{"compound": "Cu₂V₃S₆Te", "space_group": "P-62m, #189", "method": "rSCAN", "computed E_g [eV]": 0.00}
{"compound": "Ni-Ag-Sn compound Ni₂AgSn", "space_group": "Fm-3m, #225", "system": "at the lattice parameters of Ni₂PdSn", "method": "WC", "computed E_g [eV]": 0.00}
{"compound": "MgZnPI", "space_group": "P3m1, #156", "system": "(0001) biaxial strain, ε = +1.6%", "method": "HSE06", "computed E_g [eV]": 1.66}
{"compound": "lithium iodate", "space_group": "P6₃, #173", "system": "uniaxially strained by +1% along [0001]", "experimental value": "unstrained LiIO3 (P63): band gap 4.0 eV (room-temperature experimental gap)", "method": "HSE06", "computed E_g [eV]": 4.67}
{"compound": "TiSiC₂", "space_group": "P3m1, #156", "system": "+1.6% biaxial strain in (11-20), no Poisson relaxation", "method": "PBEsol", "remark": "doubtful: the k-points may have missed a band edge, or a crossing of bands", "computed E_g [eV]": 1.08}
{"compound": "rock-salt lanthanum mononitride", "space_group": "Fm-3m, #225", "method": "PBEsol+SOC", "computed E_g [eV]": 0.00}
{"compound": "rhombohedral tungsten(IV) sulfide", "system": "(10-10) biaxial strain, ε = -2%", "experimental value": "unstrained WS2 (3R, R3m): optical gap 2.07 eV", "method": "HSE06@PBE", "computed E_g [eV]": 1.25}
{"compound": "ordered W₀.₅Mo₀.₅Te₂", "system": "2D sheet", "method": "PW91", "computed E_g [eV]": 1.06}
{"compound": "WHfS3Se", "space_group": "P3m1", "method": "HSE06", "computed E_g [eV]": 0.00}
{"compound": "NbSSe", "space_group": "P-3m1, #164", "system": "P-3m1 site ordering, fraction of unlike pairs = 15%", "method": "LDA", "computed E_g [eV]": 0.00}
{"compound": "hexagonal LiO", "space_group": "P63/mmc", "system": "-1.5% biaxial strain in the (0001) plane", "experimental value": "unstrained LiO (P63/mmc): optical gap 3.0 eV (powder, 295 K, UV/Vis diffuse reflectance)", "method": "GW (G0W0 from PBE)", "computed E_g [eV]": 5.27}
{"compound": "NbFeB (niobium iron boride)", "space_group": "P-62m, #189", "method": "PBE", "computed E_g [eV]": 0.00}
{"compound": "HfSSe", "system": "2D sheet, both in-plane lattice constants changed by +2.25%", "method": "LDA", "computed E_g [eV]": 0.83}
{"compound": "Ga₅AlSb₆ (gallium aluminum antimonide)", "space_group": "Cm, #8", "method": "PBE+D3", "computed E_g [eV]": 0.00}
{"compound": "SnPtSe₄ (tin platinum selenide)", "space_group": "C2/m, #12", "system": "(100) biaxial strain, ε = +2.4%", "method": "r²SCAN+D3(BJ)-ATM", "computed E_g [eV]": 0.00}
{"compound": "HfWN₂ (hafnium tungsten nitride)", "space_group": "P-6m2, #187", "system": "+2.4% biaxial strain in (0001), no Poisson relaxation", "method": "PW91", "computed E_g [eV]": 0.00}
{"compound": "SnCSi₂Se₈", "space_group": "P3m1, #156", "method": "PBE+D3(BJ)", "computed E_g [eV]": 0.00}
{"compound": "PbSb2O6-type strontium metaantimonate", "system": "-3.6% biaxial strain in (0001), no Poisson relaxation", "experimental value": "unstrained SrSb2O6 (P-31m): band gap 5.0 eV (powder, optical)", "method": "PBE0@PBE", "computed E_g [eV]": 5.97}
{"compound": "HgZnS2", "space_group": "P63mc", "method": "HSE06@PBE", "computed E_g [eV]": 1.36}
{"compound": "α-sodium cobalt oxide", "system": "under an applied pressure of 20 GPa", "method": "B3LYP", "remark": "doubtful: the step to a band edge, which was taken from another method's bands, may not hold here", "computed E_g [eV]": 4.26}
{"compound": "vaterite calcium carbonate (Ama2 model)", "method": "HSE06@PBE", "computed E_g [eV]": 6.72}
{"compound": "LaTaFe₄Si₄ (lanthanum tantalum iron silicide)", "space_group": "C2/m, #12", "method": "r²SCAN+rVV10", "computed E_g [eV]": 0.00}
{"compound": "PbSrNb2O6", "space_group": "I-42m", "method": "r2SCAN", "computed E_g [eV]": 0.00}
{"compound": "B1 zirconium(III) nitride", "system": "uniaxially strained by +0.75% along [001]", "experimental value": "unstrained ZrN (NaCl type, Fm-3m): band gap 0 eV (a metal, no gap)", "method": "r2SCAN", "computed E_g [eV]": 0.00}
{"compound": "germanium", "method": "HSE06", "computed E_g [eV]": 0.31}
{"compound": "Cd2SnSiO6", "space_group": "R3", "method": "PBEsol+D3(BJ)", "computed E_g [eV]": 1.60}
{"compound": "tetragonal potassium chlorostannate", "method": "HSE06@PBE", "computed E_g [eV]": 4.07}
{"compound": "cubic barium metatitanate", "space_group": "Pm-3m, #221", "experimental value": "band gap 3.41 eV (thermal gap from high-temperature equilibrium conductivity (above 600 C), conductivity minimum vs PO2)", "method": "PBE0", "computed E_g [eV]": 3.92}
{"compound": "ordered InSe₀.₅S₀.₅", "space_group": "R3m, #160", "method": "vdW-DF-cx", "computed E_g [eV]": 0.56}
{"compound": "HAlO2", "space_group": "Pmmn", "method": "PBE+D3(BJ)", "computed E_g [eV]": 5.06}
{"compound": "ordered In₀.₅Ga₀.₅N", "space_group": "Cm, #8", "system": "(010) biaxial strain, ε = +1.2%", "experimental value": "In0.5Ga0.5N (alloy, wurtzite, P63mc): band gap 1.75 eV (film, 295 K, optical absorption)", "method": "SCAN", "computed E_g [eV]": 0.60}
{"compound": "defect chalcopyrite ZnGa2Se4", "space_group": "I-4", "system": "-2% biaxial strain in the (001) plane", "experimental value": "unstrained ZnGa2Se4 (defect chalcopyrite, I-4): band gap 2.2 eV (298 K, approximate)", "method": "HSE06@PBE", "computed E_g [eV]": 2.40}